r2SCAN run on MgSiF6 (R-3, no. 148) finished: atomic volume = 11 Å³/atom
PBEsol run on 2H-InAs, -1.6% uniaxial deformation along [0001] finished: lowest ω_opt(Γ) (< 0 if imaginary) = 36.15 1/cm
PBEsol run on AgBF4 (Cmcm) finished: polycrystalline shear modulus in the Voigt-Reuss-Hill approximation = 6.66 GPa, Young's modulus E in the Hill approximation = 18.66 GPa, VRH Poisson's ratio = 0.402, longitudinal acoustic velocity (polycrystalline average) = 3.188 km/s, speed of sound (shear waves, polycrystal) = 1.291 km/s
r2SCAN run on MgZnCd2S3Se (Cm) finished: enthalpy of formation = -1.0 eV atom⁻¹
r2SCAN run on Ir2CaSiP (I4mm, no. 107) finished: density of electronic states g(E) within roughly 0.2 eV on either side of the Fermi level = 0.279 states/eV per atom, Drude ħω_p (rms average over x, y and z) = 3.976 eV, ħω_p,ab = 3.735 eV, Drude ħω_p (c-axis component) = 4.419 eV, bulk resistivity × MFP, directional mean = 19.68 10⁻¹⁶ Ω m², in-plane ρ_0 × λ (⊥ c) = 21.54 10⁻¹⁶ Ω m²
r2SCAN+D4 run on brownmillerite-type Al2Ca2O5 finished: total (electronic + ionic) dielectric constant = 11
PBEsol run on KAsF6 (R-3, no. 148), in the KPF6 lattice (remark: without LO-TO splitting) finished: highest Γ-point phonon frequency = 660 1/cm; vs lab value: unstrained KAsF6 (R-3): highest zone-centre phonon 703 cm⁻¹ (powder, infrared absorption)
r2SCAN run on Ir2Ta2La (I4/mmm, no. 139) finished: c-axis resistivity–mean free path product = 20.06 10⁻¹⁶ Ω m²
MACE-MPA-0 (machine-learned potential) run on InPtAl5 (P4/mmm) finished: enthalpy of formation = -0.3 eV atom⁻¹
r2SCAN run on Cu2PdFe (P4mm, no. 99) finished: atomic volume = 13 Å³/atom
SCAN run on CaAsS3 (R-3, no. 148) (remark: doubtful: it includes the strain energy of another functional's geometry) finished: enthalpy of formation = -1.0 eV atom⁻¹
PBEsol run on Al2GaIn3P6 (Pmm2, no. 25) finished: longitudinal acoustic velocity (polycrystalline average) = 5.663 km/s, speed of sound (shear waves, polycrystal) = 3.123 km/s, Θ_D (elastic) = 365.9 K
PBEsol run on AgCuGa (Cc) finished: B_0 = 120 GPa
rVV10 run on MoZrSe3Te (P3m1, no. 156) (remark: without LO-TO splitting) finished: highest Γ-point phonon frequency = 305 1/cm
HSE06 run on SnAl2Rh2 (P-3m1, no. 164) finished: atomic volume = 17 Å³/atom
HSE06 run on CsPbBr3 (Cmcm), +3.6% biaxial strain in the (010) plane finished: calculated E_gap = 3.3 eV